Calculated properties

MgZnSi (Pmmn), 2/2 superlattice
functional: PBEsol
calculated density: 3.495 g/cm^3
nearest-neighbor distance averaged over all atoms: 2.567 Å
cell length a: 4.354 Å
b-axis lattice constant: 6.138 Å
c lattice constant: 8.375 Å
mean interatomic distance between magnesium and its 4 nearest neighbouring atoms: 2.698 Å

Y2GaSn2 (Immm)
functional: r2SCAN+D3(BJ)
DOS within ~0.4 eV of EF: 0.477 states/eV per atom

cubic CaTiO₃
functional: HSE06
calculated energy band gap: 3.40 eV
experimental value: CaTiO3 (perovskite, Pnma): band gap = 3.49 eV (commercial sample)

Zn₂SnGeAs₄ (Pc), 2/2 superlattice
functional: PBEsol
remark: doubtful: a label or description may not fit the structure that was computed
E_form: -0.12 eV per atom

Co₂AsTe₂, atomically thin sheet, two monolayers stacked with a 180° twist, tellurium above cobalt
functional: rVV10
DOS within ~0.2 eV of EF: 0.635 states/eV per atom
bilayer binding energy: 0.487 J m⁻²

Be₈CoIrAl₂ (P4̄m2), 1/1 superlattice
functional: LDA
onset energy of strong light absorption (abs. coeff. 10/μm): 1.093 eV
reflectivity R(λ = 589 nm): 47.26 %
n at 589 nm: 4.394
Im(ñ) at 589 nm: 2.058
n at 193 nm: 1.799
Im(ñ) at 193 nm: 2.636

Re₂AlGaSi₂ (P4mm), 1/1 superlattice
functional: r2SCAN
me*: 0.50 mₑ

InVO4 (Cmcm)
functional: r2SCAN
V/N: 13.6 Å³ per atom
experimental value: volume = 13.53 Å³/atom (diffraction)